{"formula": "lead bismuth telluride Pb₂Bi₂Te₅", "sg": "Cm", "case": "(010) face, 6.3 Å film", "xc": "HSE06@PBE", "ionisation energy [eV]": 4.9}
{"formula": "silver aluminum oxide AgAlO₂", "sg": "P6₃/mmc", "case": "(11-20) face, 4.3 Å film", "xc": "HSE06@PBE", "ionisation energy [eV]": 6.3}
{"formula": "Li₄NH", "case": "(001)-oriented slab, about 10 Å thick, with Ag for the outermost Li", "xc": "DFT (r2SCAN)", "ionisation energy [eV]": 4.8}
{"formula": "(100) ordered InP₀.₂As₀.₈ surface", "sg": "I-4m2", "case": "6.5 Å film", "xc": "DFT (r2SCAN)", "ionisation energy [eV]": 5.2}
{"formula": "Cu2InAlO4", "sg": "P-3m1", "case": "(10-10) surface, 13.3 Å film", "xc": "DFT (PBEsol)", "ionisation energy [eV]": 4.9}
{"formula": "(110) rock-salt MgS surface", "sg": "Fm-3m", "case": "20.1 Å film", "xc": "HSE06@PBE", "ionisation energy [eV]": 5.8}
{"formula": "BaCdSbF", "sg": "P4/nmm", "case": "(100) surface, 9.3 Å film", "xc": "PBE+D3(BJ)", "ionisation energy [eV]": 3.1}
{"formula": "(10-10) cinnabar-type HgTe surface", "case": "13.0 Å film", "expt.": "HgTe (F-43m): ionisation energy 5.5 eV (photoelectric threshold)", "xc": "DFT (PBEsol)", "ionisation energy [eV]": 4.9}
{"formula": "ordered GeS₀.₅Se₀.₅", "case": "nanosheet", "xc": "revPBE", "ionisation energy [eV]": 4.2}
{"formula": "ordered HfS₁.₅Se₀.₅", "sg": "Cm", "case": "nanosheet, 1 layer", "xc": "PBE+D3(BJ)", "ionisation energy [eV]": 6.0}
{"formula": "(11-20) Si₂CGe surface", "sg": "P3m1", "case": "3.5 Å film", "xc": "DFT (PBE)", "ionisation energy [eV]": 4.5}
{"formula": "(001) diamond cubic Si surface", "case": "20.4 Å film, hydrogen-capped", "xc": "DFT (PBE)", "ionisation energy [eV]": 4.8}
{"formula": "yttrium scandium indium nitride Y₃Sc₂InN₆", "case": "(010)-oriented slab, about 7 Å thick ({110} on the underlying tetragonal axes), with La for the outermost Y", "xc": "DFT (PBEsol)", "ionisation energy [eV]": 2.1}
{"formula": "(110) cubic GaAs surface", "case": "12.2 Å film", "expt.": "ionisation energy 5.5 eV (zinc blende, single crystal, (110) face, cleaved in UHV)", "xc": "r2SCAN+D3(BJ)+SOC", "ionisation energy [eV]": 5.1}
{"formula": "(010) orthorhombic CaCl₂ surface", "sg": "Pnnm", "case": "19.2 Å film", "xc": "LAK", "ionisation energy [eV]": 8.2}
{"formula": "(001) α-cristobalite SiO₂ surface", "sg": "P4₁2₁2", "case": "7.1 Å film", "expt.": "SiO2 (amorphous): ionisation energy 9.4 eV", "xc": "DFT (PBE)", "ionisation energy [eV]": 8.1}
{"formula": "zinc-blende SiGe", "sg": "F-43m", "case": "(110) surface, 9.9 Å film, hydrogen-capped", "xc": "DFT (r2SCAN)", "ionisation energy [eV]": 4.6}
{"formula": "(11-20) Pb₃S₂Se surface", "sg": "P-3m1", "case": "4.2 Å film", "xc": "LAK", "ionisation energy [eV]": 4.9}
{"formula": "(001) PbGeO₃ surface", "sg": "C2/m", "case": "6.7 Å film", "xc": "HSE06@PBE", "ionisation energy [eV]": 6.7}
{"formula": "3R-WS₂", "case": "nanosheet, 2 layers", "expt.": "WS2 (R3m): ionisation energy 5.74 eV (film, 1 layer)", "xc": "r2SCAN+rVV10", "remark": "doubtful", "ionisation energy [eV]": 5.4}
{"formula": "magnesium zinc oxide Mg₂ZnO₃", "sg": "Immm", "case": "(010) face, 4.3 Å film", "xc": "PBEsol+D3(BJ)", "ionisation energy [eV]": 5.0}
{"formula": "ScSbS₃", "case": "Pb-for-Sc substitution in a sheet, 14.3% Pb", "xc": "DFT (PBEsol)", "remark": "doubtful", "ionisation energy [eV]": 6.4}
{"formula": "HfO2", "sg": "Pbca", "case": "(001) surface, 10.1 Å film", "xc": "HSE06@PBE", "ionisation energy [eV]": 8.4}
{"formula": "indium gallium telluride In₅GaTe₆", "case": "nanosheet", "xc": "DFT (PBEsol)", "ionisation energy [eV]": 5.5}